First-principles data

Compound & Symmetry & Theory & Result & experimental value \\
\hline
C15 CaAl$_2$ & - & AM05 & ΔE$_f$ -0.3 eV atom⁻¹ & formation enthalpy -100 kJ/mol \\
La3S4 & I-43d & r2SCANh & lattice parameter a 8.749 angstrom & a = 8.7 Å (diffraction) \\